Computed values

SnAgLi2 (space group Fm-3m, No. 225) by DFT-PBEsol → electronic DOS in a window of about ±0.2 eV centered on the Fermi energy 0.283 states/eV per atom, mean carrier speed at the Fermi energy 10.85 10⁵ m/s, isotropically averaged Drude plasma energy 7.274 eV, directionally averaged resistivity–mean free path product 10.06 10⁻¹⁶ Ω m²
Zn4MoTa (space group F-43m, No. 216) by DFT-PBEsol → electronic DOS in a window of about ±0.2 eV centered on the Fermi energy 0.430 states/eV per atom, Voigt–Reuss–Hill shear modulus 108.6 GPa, Young's modulus E in the Hill approximation 271.5 GPa, C11 336.7 GPa, C12 103.6 GPa, C44 103.5 GPa
SnPb2Mg2S5 (space group R3m, No. 160), +2.4% uniaxial strain along [0001] by r²SCAN+rVV10+SOC → V/N 22.5 Å^3/atom
In4GaAs5 (space group Imm2), on the lattice of In4GaP5 by DFT-HSE06 → calculated band gap 1.14 eV [measured: In0.8Ga0.2As (alloy, zinc blende, F-43m): band gap 0.55 eV (film, 77 K, photoluminescence)]
SnFeRuZr (space group F-43m, No. 216), +2.4% uniaxial strain along [110] by HSEsol → wavenumber of the lowest-lying optical phonon at the Brillouin zone centre (negative if imaginary) 187.3 1/cm
Cd2BaN2 (space group P-3m1, No. 164) by BEEF-vdW (remark: without LO-TO splitting) → highest phonon wavenumber at q = 0 (without LO–TO splitting) 336 1/cm
SnNi2Ta (space group Fm-3m, No. 225) by DFT-PBEsol → calculated band gap 0.00 eV
Sn3SrS4 (space group R-3m, No. 166) by DFT (LDA) → wavenumber of the lowest-lying optical phonon at the Brillouin zone centre (negative if imaginary) 53.51 1/cm
Co5Mo (space group P-62m, No. 189) by DFT-HSE06 (remark: doubtful) → V/N 12.5 Å^3/atom
SrCaMgS3 (space group C2/c), on the lattice of SrCaMgSe3 by CAM-B3LYP → wavenumber of the lowest-lying optical phonon at the Brillouin zone centre (negative if imaginary) -173.7 1/cm
TaVTi4Ga2 (space group I4/mmm), -2% biaxial strain in the (001) plane by DFT-r2SCAN → wavenumber of the lowest-lying optical phonon at the Brillouin zone centre (negative if imaginary) 90.75 1/cm
Co2Sc3Mg (space group P4/mmm, No. 123) by DFT-r2SCAN (remark: doubtful: two programs disagree under PBEsol) → electronic DOS in a window of about ±0.4 eV centered on the Fermi energy 0.434 states/eV per atom, maximum local spin moment 1.283 Bohr magnetons